Relaxed structures from a DFT study of Ir on Ge's site in GeTe (R3m)

They can include metastable forms and reference structures, such as a clean host or a free molecule. Learned potentials proposed many of the starting structures, and made any amorphous part.

A periodic cell (24 Ge, 1 Ir and 25 Te atoms, charge -5), relaxed in r2SCAN+rVV10 with forces of up to 0.11 eV/Å left:
50
Lattice="0 0 -10.8076 10.4285 6.0209 -3.6025 0 -12.0418 -3.6025" pbc="T T T"
Te 8.3 -7.247 -16.639
Ge 6.315 -8.395 -14.744
Ge 8.254 -4.814 -14.567
Te 0.047 -9.568 -12.906
Te 2.144 -6.004 -12.854
Te 6.275 1.206 -12.867
Te 6.275 -6.023 -12.802
Te 4.219 -2.426 -12.845
Te 8.403 -2.373 -12.824
Ir 10.275 5.923 -11.509
Ge 4.198 -7.258 -11.062
Ge 0.015 -7.242 -11.086
Ge 2.055 -3.635 -11.087
Ge 4.13 -0.011 -11.078
Ge 8.336 -0.036 -11.082
Ge 10.417 -3.48 -11.004
Ge 10.387 3.526 -10.958
Ge 6.332 -3.646 -10.946
Te 0.019 -4.814 -9.303
Te 4.162 -4.802 -9.264
Te 8.323 -4.781 -9.252
Te 2.165 -1.198 -9.311
Te 6.298 -1.16 -9.251
Te 4.243 2.449 -9.321
Te 2.066 -8.415 -9.232
Te 6.246 -8.434 -9.243
Te 8.345 2.422 -9.2
Te 0.053 -12.01 -8.873
Ge 2.04 -6.048 -7.483
Ge 6.229 -5.983 -7.512
Ge 4.161 -2.388 -7.485
Ge 8.303 -2.431 -7.483
Ge 2.04 1.175 -7.546
Ge 6.244 1.24 -7.454
Ge 8.317 4.799 -7.458
Ge 4.077 -9.686 -7.378
Te 4.179 -7.206 -5.662
Te 6.267 -3.598 -5.699
Te 8.349 -0.013 -5.66
Te 2.096 -10.829 -5.646
Te 0.007 -7.175 -5.641
Te 2.146 -3.582 -5.616
Te 4.175 -0.025 -5.627
Ge 2.055 -8.456 -3.871
Ge 4.136 -4.807 -3.874
Ge 6.212 -1.231 -3.883
Ge 8.362 2.365 -3.908
Ge 2.191 -1.278 -3.798
Ge 0.006 -4.736 -3.74
Te 0.025 -2.443 -2.046

A periodic cell (24 Ge, 1 Ir and 25 Te atoms, charge -4, atomic moments summing to 0.5 μB), relaxed in r2SCAN+rVV10:
50
Lattice="0 0 -10.8076 10.4285 6.0209 -3.6025 0 -12.0418 -3.6025" pbc="T T T"
Te 8.311 -7.24 -16.53
Ge 8.315 -4.886 -14.574
Te 0.02 -9.545 -12.99
Te 2.126 -6.028 -12.874
Te 4.217 -2.425 -12.882
Te 6.292 1.228 -12.913
Te 6.253 -6.048 -12.806
Te 8.394 -2.376 -12.845
Ge 0.029 -7.235 -11.109
Ge 2 -3.643 -11.07
Ge 8.332 -0.051 -11.103
Ge 4.207 -7.252 -11.043
Ge 10.407 -3.513 -10.98
Ge 4.109 -0.02 -11.024
Ge 6.324 3.648 -11.048
Ge 10.357 3.616 -10.966
Ge 6.346 -3.661 -10.937
Te 2.172 -1.235 -9.394
Te 6.265 -8.422 -9.276
Te 0.017 -4.81 -9.314
Te 4.185 -4.81 -9.272
Te 8.348 -4.77 -9.273
Te 6.27 -1.164 -9.27
Te 4.211 2.432 -9.3
Te 2.067 -8.4 -9.235
Te 8.319 2.416 -9.203
Te 0.03 -12.023 -8.95
Ir 0.049 0.018 -8.034
Ge 6.181 -5.997 -7.465
Ge 8.274 -2.472 -7.467
Ge 4.177 -2.379 -7.509
Ge 4.063 -9.695 -7.381
Ge 2.035 -6.057 -7.41
Ge 2.126 1.226 -7.384
Ge 6.255 1.246 -7.439
Ge 8.264 4.77 -7.441
Te 2.095 -10.831 -5.678
Te 0.008 -7.178 -5.674
Te 4.207 -7.206 -5.706
Te 6.27 -3.6 -5.709
Te 8.352 0.011 -5.669
Te 2.137 -3.583 -5.637
Te 4.185 -0.03 -5.632
Ge 4.122 -4.805 -3.899
Ge 8.325 2.332 -3.865
Ge 2.038 -8.475 -3.818
Ge 2.157 -1.27 -3.774
Ge 6.199 -1.229 -3.808
Ge 0.002 -4.713 -3.729
Te 0.044 -2.426 -2.067

A periodic cell (24 Ge, 1 Ir and 25 Te atoms, charge -4, atomic moments summing to 0.5 μB), relaxed in r2SCAN+rVV10:
50
Lattice="0 0 -10.8076 10.4285 6.0209 -3.6025 0 -12.0418 -3.6025" pbc="T T T"
Te 8.303 -7.247 -16.634
Ge 8.258 -4.834 -14.554
Te 0.047 -9.572 -12.908
Te 2.137 -6.017 -12.851
Te 4.221 -2.417 -12.854
Te 6.275 1.215 -12.862
Te 6.273 -6.029 -12.798
Te 8.4 -2.375 -12.815
Ir 10.295 5.935 -11.534
Ge 0.009 -7.251 -11.098
Ge 4.205 -7.269 -11.059
Ge 2.046 -3.634 -11.09
Ge 4.13 0.008 -11.081
Ge 8.323 -0.038 -11.084
Ge 6.322 3.649 -11.144
Ge 6.334 -3.662 -10.95
Ge 10.422 -3.492 -11
Ge 10.373 3.54 -10.946
Te 0.019 -4.811 -9.303
Te 4.165 -4.804 -9.26
Te 8.329 -4.781 -9.25
Te 2.164 -1.196 -9.312
Te 4.246 2.452 -9.317
Te 2.072 -8.419 -9.227
Te 6.284 -1.163 -9.248
Te 8.341 2.425 -9.194
Te 0.053 -12.009 -8.886
Ge 2.046 -6.054 -7.483
Ge 6.243 -5.992 -7.515
Ge 4.151 -2.388 -7.496
Ge 8.3 -2.437 -7.484
Ge 2.054 1.184 -7.538
Ge 6.237 1.25 -7.455
Ge 8.313 4.799 -7.46
Ge 10.424 1.296 -7.345
Te 4.189 -7.213 -5.657
Te 6.269 -3.6 -5.699
Te 8.348 -0.008 -5.657
Te 2.095 -10.83 -5.648
Te 0.016 -7.177 -5.649
Te 2.141 -3.581 -5.609
Te 4.175 -0.017 -5.622
Te 6.25 3.608 -5.64
Ge 2.072 -8.467 -3.875
Ge 4.127 -4.818 -3.879
Ge 6.207 -1.223 -3.881
Ge 8.36 2.382 -3.91
Ge 2.181 -1.267 -3.794
Ge 4.073 2.352 -3.78
Te 0.025 -2.438 -2.045

A periodic cell (24 Ge, 1 Ir and 25 Te atoms, atomic moments summing to 0.7 μB), relaxed in r2SCAN+rVV10 with forces of up to 0.14 eV/Å left:
50
Lattice="0 0 -10.8076 10.4285 6.0209 -3.6025 0 -12.0418 -3.6025" pbc="T T T"
Te 10.413 -3.555 -16.694
Ge 10.384 -1.29 -14.61
Ge 8.327 -4.829 -14.474
Te 2.103 -6.02 -12.99
Te 4.196 -2.41 -12.986
Te 8.358 -2.403 -12.997
Te 6.273 1.216 -13.011
Te 6.227 -6.07 -12.908
Te 8.398 4.848 -12.934
Ir 0.258 -11.891 -11.746
Ge 6.506 3.755 -11.071
Ge 4.233 -7.214 -10.957
Ge 2.012 -3.678 -10.955
Ge 2.233 -10.75 -10.857
Ge 6.313 -3.668 -10.871
Ge 4.119 0.008 -10.925
Ge 8.313 0.003 -10.864
Ge 10.41 3.606 -10.872
Te 2.127 -1.249 -9.484
Te 2.023 -8.436 -9.407
Te 4.192 -4.87 -9.384
Te 0.028 -4.813 -9.399
Te 8.352 -4.803 -9.358
Te 6.262 -1.187 -9.386
Te 3.949 2.278 -9.268
Te 8.286 2.41 -9.304
Te 10.359 5.98 -9.076
Ge 4.072 -2.403 -7.407
Ge 8.25 -2.442 -7.354
Ge 6.298 1.248 -7.353
Ge 0.021 -9.592 -7.304
Ge 2.081 -6.008 -7.283
Ge 6.237 -5.976 -7.339
Ge 10.409 1.281 -7.268
Ge 8.279 4.779 -7.291
Te 0.014 -7.2 -5.781
Te 4.19 -7.218 -5.806
Te 2.098 -3.602 -5.792
Te 6.276 -3.593 -5.8
Te 4.131 -0.051 -5.806
Te 8.307 0.047 -5.782
Te 6.244 3.604 -5.752
Ge 2.071 -8.478 -3.721
Ge 4.159 -4.845 -3.664
Ge 2.128 -1.208 -3.704
Ge 6.264 -1.218 -3.683
Ge 4.123 2.38 -3.673
Ge 8.376 2.367 -3.734
Te 0.015 -2.406 -2.154
Te 2.069 1.194 -2.139

A periodic cell (49 Ge, 1 Ir and 50 Te atoms, charge -5), relaxed in r2SCAN+rVV10:
100
Lattice="10.4285 -6.0209 -7.205 0 12.0418 -7.205 10.4285 6.0209 7.205" pbc="T T T"
Ir 10.322 5.933 -11.467
Ge 10.409 3.527 -11.071
Ge 12.505 7.112 -11.126
Ge 8.228 7.192 -11.114
Te 8.36 2.517 -9.455
Te 8.387 9.655 -9.452
Te 10.446 -1.126 -9.427
Te 12.531 2.512 -9.444
Te 6.32 6.046 -9.428
Te 14.59 6.056 -9.437
Te 12.515 9.649 -9.442
Te 4.216 9.692 -9.428
Te 16.677 9.693 -9.438
Te 10.465 6.159 -8.909
Ge 8.35 4.789 -7.473
Ge 10.411 1.169 -7.365
Ge 12.49 4.749 -7.388
Ge 6.3 8.362 -7.346
Ge 14.563 8.388 -7.331
Ge 10.401 8.508 -7.308
Te 10.443 -3.505 -5.888
Te 12.53 0.066 -5.85
Te 4.216 7.262 -5.852
Te 2.124 10.88 -5.876
Te 18.77 10.882 -5.949
Te 8.371 0.065 -5.836
Te 6.253 3.642 -5.757
Te 10.44 3.659 -5.828
Te 14.675 3.653 -5.793
Te 8.359 7.29 -5.785
Te 12.53 7.3 -5.802
Te 16.715 7.274 -5.848
Te 6.308 10.888 -5.829
Te 14.604 10.9 -5.822
Te 10.46 10.989 -5.755
Ge 16.8 9.671 -3.918
Ge 10.429 -1.318 -3.815
Ge 4.16 2.354 -3.78
Ge 12.481 2.369 -3.782
Ge 16.696 2.356 -3.75
Ge 10.433 5.942 -3.768
Ge 4.09 9.653 -3.828
Ge 6.277 -1.272 -3.743
Ge 14.541 -1.265 -3.746
Ge 8.327 2.369 -3.714
Ge 6.275 5.938 -3.711
Ge 2.07 5.99 -3.728
Ge 14.591 5.995 -3.722
Ge 18.765 6.019 -3.749
Ge 8.342 9.55 -3.744
Ge 12.533 9.539 -3.711
Ge 6.225 13.177 -3.732
Ge 14.621 13.191 -3.74
Ge 10.446 13.261 -3.674
Te 2.11 1.241 -2.21
Te 6.263 1.257 -2.209
Te 10.458 1.274 -2.232
Te 14.614 1.277 -2.227
Te 18.8 1.253 -2.219
Te 4.178 4.872 -2.22
Te 8.379 4.857 -2.213
Te 12.54 4.867 -2.228
Te 16.721 4.894 -2.237
Te 10.46 8.431 -2.22
Te 6.281 8.475 -2.241
Te 14.653 8.482 -2.241
Te 8.358 12.105 -2.21
Te 12.56 12.108 -2.208
Te 10.454 15.741 -2.248
Ge 12.481 -0.066 -0.163
Ge 16.631 -0.035 -0.167
Ge 2.069 3.557 -0.19
Ge 6.24 3.551 -0.152
Ge 14.569 3.577 -0.203
Ge 18.756 3.582 -0.159
Ge 12.536 7.2 -0.165
Ge 6.236 10.73 -0.166
Ge 10.433 10.787 -0.164
Ge 8.322 14.352 -0.181
Ge 4.184 -0.052 -0.142
Ge 8.383 -0.056 -0.123
Ge 10.443 3.543 -0.136
Ge 4.16 7.22 -0.129
Ge 8.335 7.201 -0.111
Ge 16.69 7.224 -0.122
Ge 14.647 10.728 -0.12
Ge 12.557 14.347 -0.145
Te 16.661 2.495 1.335
Te 10.456 13.234 1.322
Te 4.194 2.476 1.379
Te 8.353 2.47 1.357
Te 12.566 2.46 1.37
Te 6.263 6.082 1.365
Te 10.466 6.083 1.369
Te 14.636 6.087 1.37
Te 8.386 9.688 1.379
Te 12.538 9.684 1.378
Ge 8.347 4.774 3.495
Ge 12.52 4.771 3.47
Ge 10.434 8.336 3.479

A periodic cell (49 Ge, 1 Ir and 50 Te atoms, charge -4, atomic moments summing to 0.5 μB), relaxed in r2SCAN+rVV10:
100
Lattice="10.4285 -6.0209 -7.205 0 12.0418 -7.205 10.4285 6.0209 7.205" pbc="T T T"
Ir 10.434 6.006 -11.452
Ge 10.428 3.576 -11.056
Ge 8.271 7.174 -11.097
Ge 12.579 7.178 -11.068
Te 10.429 -1.128 -9.419
Te 8.362 2.536 -9.435
Te 12.516 2.525 -9.437
Te 6.319 6.044 -9.403
Te 14.577 6.056 -9.407
Te 8.379 9.641 -9.442
Te 12.496 9.646 -9.434
Te 4.202 9.685 -9.408
Te 16.671 9.695 -9.416
Te 10.443 6.153 -8.876
Ge 8.352 4.783 -7.417
Ge 12.489 4.761 -7.364
Ge 10.417 1.163 -7.313
Ge 6.296 8.374 -7.288
Ge 14.573 8.388 -7.282
Ge 10.421 8.482 -7.254
Te 10.434 -3.532 -5.86
Te 2.1 10.87 -5.885
Te 18.768 10.886 -5.9
Te 8.353 0.06 -5.821
Te 12.52 0.065 -5.833
Te 14.657 3.647 -5.752
Te 10.433 3.655 -5.811
Te 4.196 7.269 -5.826
Te 8.341 7.286 -5.759
Te 12.529 7.285 -5.77
Te 16.694 7.27 -5.831
Te 6.295 10.895 -5.806
Te 14.589 10.895 -5.792
Te 6.24 3.641 -5.741
Te 10.445 10.987 -5.726
Ge 10.427 -1.319 -3.784
Ge 4.085 9.656 -3.808
Ge 16.794 9.667 -3.848
Ge 6.288 -1.277 -3.688
Ge 14.563 -1.249 -3.688
Ge 4.169 2.356 -3.744
Ge 8.338 2.362 -3.683
Ge 12.496 2.369 -3.74
Ge 16.698 2.353 -3.72
Ge 10.434 5.941 -3.712
Ge 2.079 5.995 -3.689
Ge 6.266 5.955 -3.67
Ge 14.604 5.977 -3.684
Ge 18.768 6.012 -3.69
Ge 12.532 9.543 -3.68
Ge 8.345 9.551 -3.688
Ge 6.244 13.181 -3.667
Ge 14.627 13.182 -3.682
Ge 10.449 13.255 -3.642
Te 2.098 1.248 -2.198
Te 6.255 1.254 -2.195
Te 10.447 1.265 -2.218
Te 14.604 1.274 -2.199
Te 18.792 1.251 -2.197
Te 4.158 4.875 -2.2
Te 8.352 4.862 -2.188
Te 12.535 4.865 -2.203
Te 16.712 4.881 -2.199
Te 10.444 8.431 -2.204
Te 6.254 8.472 -2.224
Te 14.644 8.481 -2.223
Te 8.352 12.103 -2.181
Te 12.543 12.096 -2.178
Te 10.447 15.738 -2.225
Ge 14.589 3.569 -0.15
Ge 8.39 -0.059 -0.094
Ge 12.489 -0.057 -0.107
Ge 16.651 -0.054 -0.113
Ge 4.182 -0.048 -0.085
Ge 2.086 3.547 -0.131
Ge 10.444 3.55 -0.105
Ge 6.267 3.565 -0.121
Ge 18.757 3.552 -0.118
Ge 4.169 7.226 -0.101
Ge 8.341 7.206 -0.085
Ge 12.543 7.202 -0.113
Ge 16.7 7.23 -0.103
Ge 6.238 10.73 -0.1
Ge 14.657 10.734 -0.094
Ge 10.439 10.792 -0.116
Ge 8.325 14.371 -0.129
Ge 12.544 14.355 -0.117
Te 10.438 13.236 1.339
Te 4.192 2.484 1.387
Te 8.346 2.471 1.378
Te 12.55 2.464 1.388
Te 16.659 2.478 1.374
Te 6.26 6.083 1.384
Te 10.453 6.082 1.384
Te 14.629 6.084 1.382
Te 8.371 9.691 1.406
Te 12.529 9.692 1.395
Ge 8.358 4.774 3.519
Ge 12.525 4.772 3.514
Ge 10.436 8.338 3.516

A periodic cell (24 Ge, 1 Ir and 25 Te atoms, charge -4, net moment 1 μB), relaxed in HSE06 with forces of up to 0.11 eV/Å left:
50
Lattice="0 0 -10.8076 10.4285 6.0209 -3.6025 0 -12.0418 -3.6025" pbc="T T T"
Te 8.29 -7.253 -16.47
Ge 8.342 -4.922 -14.607
Te 4.208 -9.61 -12.908
Te 0.031 -9.519 -12.939
Te 2.142 -6.031 -12.879
Te 4.23 -2.406 -12.911
Te 6.327 1.248 -12.923
Te 6.258 -6.045 -12.77
Te 8.408 -2.34 -12.838
Ge 0.012 -7.228 -11.064
Ge 1.955 -3.672 -11.096
Ge 8.306 -0.109 -11.099
Ge 4.231 -7.248 -11.033
Ge 10.373 -3.5 -10.993
Ge 4.063 -0.022 -11
Ge 6.313 3.644 -11.012
Ge 10.343 3.651 -10.997
Ge 6.339 -3.676 -10.896
Te 6.292 -8.407 -9.29
Te 0.039 -4.793 -9.329
Te 4.216 -4.793 -9.277
Te 8.362 -4.733 -9.305
Te 2.201 -1.238 -9.344
Te 6.279 -1.151 -9.271
Te 2.095 -8.376 -9.211
Te 8.321 2.424 -9.163
Ir 0.047 0.015 -8.121
Ge 8.223 -2.494 -7.493
Ge 4.178 -2.399 -7.464
Ge 8.244 4.76 -7.493
Ge 2.008 -6.106 -7.409
Ge 6.13 -5.996 -7.432
Ge 2.099 1.211 -7.405
Ge 6.271 1.266 -7.428
Ge 10.416 1.309 -7.295
Te 2.117 -10.817 -5.704
Te 0.03 -7.171 -5.706
Te 4.241 -7.186 -5.719
Te 6.294 -3.588 -5.727
Te 8.387 0.027 -5.675
Te 2.177 -3.586 -5.634
Te 4.221 -0.018 -5.612
Te 0.048 0.029 -5.431
Ge 4.06 -4.798 -3.894
Ge 2.01 -8.511 -3.794
Ge 2.155 -1.306 -3.789
Ge 6.144 -1.229 -3.808
Ge 4.056 2.34 -3.791
Ge 8.299 2.285 -3.828
Te 0.08 -2.429 -2.102

A periodic cell (24 Ge, 1 Ir and 25 Te atoms, charge -5), relaxed in HSE06:
50
Lattice="0 0 -10.8076 10.4285 6.0209 -3.6025 0 -12.0418 -3.6025" pbc="T T T"
Te 8.273 -7.263 -16.65
Ge 6.288 -8.41 -14.793
Ge 8.214 -4.835 -14.552
Te 0.072 -9.579 -12.86
Te 2.178 -5.995 -12.839
Te 4.23 -2.407 -12.822
Te 8.444 -2.355 -12.785
Te 6.313 1.216 -12.842
Te 6.29 -6.009 -12.739
Ir 10.175 5.868 -11.512
Ge 2.031 -3.675 -11.178
Ge 4.2 -7.276 -11.085
Ge 0.016 -7.234 -11.124
Ge 4.081 -0.027 -11.112
Ge 8.35 -0.05 -11.139
Ge 10.376 -3.453 -11.016
Ge 6.348 -3.671 -10.925
Ge 10.35 3.505 -10.946
Te 0.034 -4.8 -9.279
Te 2.169 -1.17 -9.262
Te 4.273 2.466 -9.278
Te 2.102 -8.387 -9.171
Te 4.181 -4.771 -9.238
Te 8.344 -4.75 -9.232
Te 6.324 -1.138 -9.237
Te 8.368 2.43 -9.138
Te 0.078 -11.995 -8.903
Ge 8.258 -2.423 -7.572
Ge 1.961 1.13 -7.602
Ge 2.015 -6.086 -7.544
Ge 6.187 -5.989 -7.523
Ge 4.171 -2.388 -7.521
Ge 6.226 1.251 -7.479
Ge 8.304 4.793 -7.517
Ge 4.071 -9.689 -7.387
Ge 10.423 1.312 -7.325
Te 6.288 -3.591 -5.679
Te 0.031 -7.175 -5.619
Te 4.21 -7.181 -5.636
Te 2.182 -3.554 -5.577
Te 4.218 -0.007 -5.566
Te 8.384 -0.012 -5.634
Te 6.267 3.617 -5.61
Ge 2.02 -8.49 -3.905
Ge 4.131 -4.787 -3.93
Ge 6.168 -1.233 -3.946
Ge 8.334 2.333 -3.914
Ge 2.196 -1.329 -3.808
Te 0.061 -2.442 -2.029
Te 2.131 1.231 -1.997

A periodic cell (24 Ge, 1 Ir and 25 Te atoms, charge -4, net moment 1 μB), relaxed in DD-RSH-CAM:
50
Lattice="0 0 -10.8076 10.4285 6.0209 -3.6025 0 -12.0418 -3.6025" pbc="T T T"
Te 8.307 -7.244 -16.504
Ge 8.319 -4.886 -14.586
Te 0.019 -9.537 -12.965
Te 4.206 -9.61 -12.899
Te 2.128 -6.037 -12.869
Te 4.221 -2.427 -12.874
Te 6.3 1.23 -12.906
Te 6.251 -6.037 -12.795
Te 8.388 -2.38 -12.833
Ge 4.21 -7.253 -11.05
Ge 0.025 -7.236 -11.109
Ge 1.997 -3.641 -11.082
Ge 8.33 -0.056 -11.107
Ge 6.325 3.65 -11.051
Ge 10.403 -3.518 -10.984
Ge 4.102 -0.02 -11.036
Ge 10.363 3.62 -10.978
Ge 6.341 -3.658 -10.937
Te 2.179 -1.237 -9.37
Te 6.265 -8.422 -9.269
Te 0.015 -4.807 -9.306
Te 4.184 -4.812 -9.265
Te 8.335 -4.762 -9.273
Te 6.266 -1.16 -9.264
Te 2.069 -8.403 -9.218
Te 8.325 2.413 -9.191
Te 0.034 -12.021 -8.98
Ir 0.051 0.017 -8.046
Ge 6.186 -5.996 -7.471
Ge 8.277 -2.473 -7.481
Ge 4.176 -2.383 -7.511
Ge 8.27 4.775 -7.453
Ge 2.033 -6.056 -7.419
Ge 2.124 1.225 -7.397
Ge 6.253 1.251 -7.447
Te 0.007 -7.171 -5.671
Te 4.213 -7.201 -5.7
Te 6.273 -3.601 -5.705
Te 8.354 0.007 -5.664
Te 2.134 -3.584 -5.627
Te 4.183 -0.027 -5.619
Ge 4.117 -4.8 -3.902
Ge 8.325 2.333 -3.87
Ge 2.032 -8.48 -3.83
Ge 2.154 -1.273 -3.778
Ge 6.199 -1.23 -3.817
Ge 4.069 2.348 -3.782
Ge 0.006 -4.721 -3.732
Te 0.043 -2.441 -2.068
Te 2.102 1.214 -2.079

A periodic cell (24 Ge, 1 Ir and 25 Te atoms, charge -5), relaxed in DD-RSH-CAM:
50
Lattice="0 0 -10.8076 10.4285 6.0209 -3.6025 0 -12.0418 -3.6025" pbc="T T T"
Te 8.292 -7.253 -16.612
Ge 8.254 -4.816 -14.572
Te 0.039 -9.556 -12.886
Te 4.238 -9.59 -12.917
Te 2.147 -6.011 -12.851
Te 6.285 1.207 -12.858
Te 6.268 -6.012 -12.79
Te 4.218 -2.432 -12.835
Te 8.398 -2.374 -12.813
Ir 10.27 5.918 -11.519
Ge 4.199 -7.257 -11.068
Ge 0.017 -7.24 -11.092
Ge 2.051 -3.638 -11.101
Ge 4.128 -0.014 -11.086
Ge 8.34 -0.039 -11.092
Ge 6.319 3.647 -11.14
Ge 10.417 -3.485 -11.012
Ge 10.387 3.527 -10.964
Ge 6.33 -3.642 -10.949
Te 0.013 -4.808 -9.292
Te 4.159 -4.803 -9.258
Te 8.313 -4.773 -9.251
Te 2.171 -1.208 -9.289
Te 2.071 -8.414 -9.216
Te 6.242 -8.436 -9.233
Te 6.298 -1.159 -9.246
Te 8.356 2.414 -9.186
Ge 2.032 1.173 -7.563
Ge 2.038 -6.048 -7.49
Ge 6.235 -5.981 -7.52
Ge 4.166 -2.389 -7.493
Ge 8.304 -2.428 -7.5
Ge 6.243 1.244 -7.466
Ge 8.322 4.804 -7.472
Te 4.187 -7.203 -5.652
Te 6.273 -3.601 -5.691
Te 8.349 -0.02 -5.657
Te 0.002 -7.171 -5.633
Te 2.143 -3.579 -5.605
Te 4.174 -0.021 -5.616
Te 0.058 0.034 -5.305
Ge 2.05 -8.459 -3.88
Ge 4.136 -4.799 -3.887
Ge 6.208 -1.23 -3.892
Ge 8.363 2.368 -3.917
Ge 2.189 -1.277 -3.804
Ge 4.079 2.354 -3.775
Ge 0.014 -4.74 -3.744
Te 0.023 -2.456 -2.046
Te 2.103 1.214 -2.036

A periodic cell (25 Ge and 25 Te atoms), relaxed in HSE06 with forces of up to 0.11 eV/Å left:
50
Lattice="0 0 -10.8076 10.4285 6.0209 -3.6025 0 -12.0418 -3.6025" pbc="T T T"
Te 8.348 -7.216 -16.615
Ge 6.246 -8.429 -14.503
Ge 8.328 -4.826 -14.499
Ge 10.407 -1.212 -14.504
Te 0.002 -9.626 -13.019
Te 4.174 -9.626 -13.014
Te 2.092 -6.009 -13.015
Te 6.262 -6.013 -13.01
Te 4.178 -2.4 -13.019
Te 8.35 -2.398 -13.008
Te 6.267 1.213 -13.02
Ge 2.05 -10.852 -10.901
Ge 4.144 -7.231 -10.898
Ge 8.314 -7.236 -10.918
Ge 2.063 -3.629 -10.918
Ge 6.239 -3.619 -10.894
Ge 10.409 -3.621 -10.911
Ge 4.147 -0.004 -10.903
Ge 8.321 -0.004 -10.91
Ge 10.41 3.612 -10.895
Te 0.01 -12.032 -9.417
Te 2.09 -8.418 -9.414
Te 6.26 -8.422 -9.408
Te 0.009 -4.795 -9.413
Te 4.169 -4.809 -9.411
Te 8.348 -4.812 -9.418
Te 2.089 -1.198 -9.416
Te 6.267 -1.196 -9.413
Te 8.347 2.419 -9.408
Ge 4.152 -9.639 -7.297
Ge 2.07 -6.018 -7.306
Ge 6.242 -6.031 -7.307
Ge 10.413 -6.023 -7.294
Ge 4.15 -2.414 -7.3
Ge 8.312 -2.412 -7.315
Ge 6.235 1.191 -7.296
Ge 10.409 1.2 -7.292
Te 2.092 -10.828 -5.811
Te 0.006 -7.216 -5.816
Te 4.179 -7.212 -5.814
Te 2.094 -3.603 -5.803
Te 6.274 -3.606 -5.812
Te 4.178 0.007 -5.811
Te 8.343 0.003 -5.808
Ge 2.065 -8.441 -3.698
Ge 4.151 -4.826 -3.704
Ge 2.066 -1.21 -3.704
Ge 6.246 -1.212 -3.703
Ge 8.322 2.408 -3.705
Te 0.003 -2.398 -2.213
